DFT results

TiSiRu₂ in P4/mmm, tetragonal was studied in PET-OMAD-S (machine-learned potential), where its shear modulus (Hill average) equals 136.8 GPa, its Young's modulus (Hill average) equals 345.5 GPa, its highest zone-centre vibration of the computed cell equals 323.7 cm⁻¹, its energy of mixing from TiRu and SiRu in the Pm-3m structure equals -132.1 meV/atom, its Poisson's ratio (Hill average) equals 0.263 and its longitudinal speed of sound in a polycrystal equals 6.937 km/s.

Hf₄Ni₄Sn₃Ge in P-43m, cubic was studied in PET-OMAD-S (machine-learned potential), where its shear modulus (Hill average) equals 71.51 GPa, its Young's modulus (Hill average) equals 181.6 GPa, its highest zone-centre vibration of the computed cell equals 240.5 cm⁻¹, its energy of mixing from HfNiSn and HfNiGe in the F-43m structure equals 16.55 meV/atom, its Poisson's ratio (Hill average) equals 0.270 and its longitudinal speed of sound in a polycrystal equals 4.609 km/s.

cubic boron arsenide (under 10 GPa pressure) was studied in PET-OMat-S (machine-learned potential), where its volume equals 13 Å³ per atom. Experimentally, BAs (F-43m) at ambient pressure has a volume of 13.63 Å³/atom (diffraction).

Within SCAN, Ga₂Cu in P-3m1, trigonal is found to have a density of states within about 0.2 eV of the Fermi level of 0.249 states/eV per atom and a mean Fermi velocity of 11.38 10⁵ m/s.

Within HSE06@PBE, InGaAlSb3 in Imm2 is found to have a computed smallest direct gap of 0.876 eV.

Within GGA-PBEsol, GaScAl2N4 in R-3m is found to have a bulk modulus of 238 GPa.

ThCr2Si2-type LaPd₂As₂ was studied in r²SCAN, where its volume equals 20 Å³ per atom.

YScAl₂N₄ in P4mm, tetragonal was studied in mBJ, where its computed smallest direct gap equals 1.107 eV.

CaRu₂P₂ in I4/mmm, tetragonal was studied in GGA-PBEsol, where its volume equals 16 Å³ per atom.

MgZn₃Te₄ in I-42m, tetragonal was studied in GGA-PBE, where its formation energy equals -0.6 eV per atom.

Within r²SCAN, purple gold (AuAl₂) in Fm-3m, cubic (in the unit cell of AuIn₂) is found to have an electron-phonon coupling constant λ of 0.847 and an electrons' mean free path at 300 K of 6.969 nm.

KF in Fm-3m (+1.5% biaxial strain in the (001) plane) was studied in GGA-PBE, where its computed band gap equals 6.1 eV. When unstrained KF (rocksalt, Fm-3m) is measured, the band gap is 10.7 eV.

GaAlBP₃ in P3m1, trigonal was studied in PET-OMat-S (machine-learned potential), where its lowest optical phonon at the zone centre (negative if imaginary) equals 82.62 cm⁻¹, its mean lattice thermal conductivity at 300 K equals 23.94 W/(m K), its lattice thermal conductivity across the c axis at 300 K equals 25.88 W/(m K), its lattice thermal conductivity along the c axis at 300 K equals 20.04 W/(m K) and its mean lattice thermal conductivity at 300 K with a single isotope of each element equals 24.53 W/(m K).

antifluorite Li2S in Fm-3m was studied in PBEsol on HSE06 bands+SOC, where its electron mobility at 300 K (mean over directions) equals 129.8 cm²/(V s).

Within HSE, F2Pb in Fm-3m is found to have a computed band gap of 5.7 eV. Measurements on it find a band gap of 5.84 eV (298 K, reflectance).

rock-salt CaTe in Fm-3m (at 2 GPa) was studied in GW (G₀W₀@PBE), where its computed band gap equals 2.6 eV. Measurements on CaTe (Fm-3m) at ambient pressure find an optical gap of 4.1 eV.